Computed values

| compound | symmetry | case | functional | computed electronic band gap [eV] | experimental value |
|---|---|---|---|---|---|
| TiNb2Mo3 | Cmmm | +1.5% biaxial strain in the (010) plane, other dimensions held | PBEsol | 0.00 | - |
| ε-InSe | P-6m2 | - | DD-r2SCANH | 1.49 | band gap 1.31 eV (4 K, near-band-edge photoluminescence peak) |